MoNi2Al in P63/mmc | OFR2 | formation energy -0.20 eV/atom
Pb4CdTe5 in R-3m | r2SCAN meta-GGA | formation energy -0.48 eV/atom
Ba2PbSiSe6 in C2 | AM05 | formation energy -1.03 eV/atom
Cs3Tl2InO6 in C2/m | DFT (PBEsol) | formation energy -1.17 eV/atom
HfV2Al3In in Fmm2 | DFT-LDA (remark: doubtful: it includes the strain energy of another functional's geometry) | formation energy -0.20 eV/atom
NbNi2Si2 in I4/mmm | r2SCAN meta-GGA | formation energy -0.60 eV/atom
CuAlSTe in I212121 | DFT-LDA | formation energy -0.55 eV/atom
BaAlAuGa2 in Imm2 | r2SCAN meta-GGA | formation energy -0.58 eV/atom
Rh6Al2B in Fm-3m | rev-vdW-DF2 (remark: doubtful: it includes the strain energy of another functional's geometry) | formation energy -0.50 eV/atom
TiPd2In in Fm-3m | LAK | formation energy -0.51 eV/atom
MoRh6Ga in P4/mmm | SevenNet-l3i5 (machine-learned potential) | formation energy -0.31 eV/atom
RhIn2 in P4/mmm | PET-OMat-S (machine-learned potential) | formation energy -0.31 eV/atom
KCd2InTeSe3 in Cm | r2SCAN meta-GGA | formation energy -0.80 eV/atom
AgCuSi in P-6m2 | HSE06 hybrid DFT | formation energy 0.21 eV/atom
RhCu2In in P4/mmm | HSE06 hybrid DFT (remark: doubtful: it includes the strain energy of another functional's geometry) | formation energy -0.28 eV/atom
In2Al2PAs3 in Cm | r²SCAN+D3(BJ)+SOC | formation energy -0.49 eV/atom
Ba3La3AlGa2Si3 in C2 | rVV10 (remark: doubtful: it includes the strain energy of another functional's geometry) | formation energy -0.44 eV/atom
Zr2AlSi2 in Immm | MACE-MPA-0 (machine-learned potential) | formation energy -0.75 eV/atom
Mg4Sc4ZnCu in Cmmm | SCAN+rVV10 | formation energy -0.17 eV/atom
Ga3AlPAs3 in Amm2 | r2SCAN meta-GGA | formation energy -0.51 eV/atom
Al2NP in Pmc21 | PET-OMAD-S (machine-learned potential) | formation energy -0.85 eV/atom
MgHfF6 in C2/m | SevenNet-0 (machine-learned potential) (remark: doubtful) | formation energy -3.74 eV/atom
Pd2In in Fd-3m | OFR2 | formation energy -0.21 eV/atom [experiment: Pd2In (Pnma): formation enthalpy -0.6261 eV/atom (powder, 320 K, liquid-tin solution calorimetry)]
In3NbTe2 in I4/mmm | MACE-MPA-0 (machine-learned potential) (remark: doubtful: it relaxed to a cell whose proportions differ from the given one's by over 8%) | formation energy 0.13 eV/atom
K2LuInO4 in P2/m | optB88-vdW | formation energy -2.57 eV/atom
La4As in Pm-3m | SevenNet-0 (machine-learned potential) | formation energy -0.37 eV/atom
Ga6P3SbAs2 in Cm | HSE06 hybrid DFT | formation energy -0.41 eV/atom
TaPt in P4/nmm | HSE06 hybrid DFT (remark: doubtful: it includes the strain energy of another functional's geometry) | formation energy -0.77 eV/atom
Ga2CS in P-4m2 | DFT (PBEsol) | formation energy -0.14 eV/atom
SrMgAuSiGe in C2221 | r2SCAN meta-GGA | formation energy -0.56 eV/atom
VTi2W3 in P4/mmm | HSE06 hybrid DFT | formation energy 0.10 eV/atom
Mg2CdO3 in Immm | RPA@r²SCAN | formation energy -2.38 eV/atom